rock-salt lead monotelluride | PET-OMat-S (machine-learned potential) | volume: 35.5 Å³ per atom [experiment: volume 29.18 Å³/atom (diffraction)]
CaSb2 (space group P21/m) | DFT (PBEsol) (remark: doubtful: it includes the strain energy of another functional's geometry) | formation energy: -0.65 eV per atom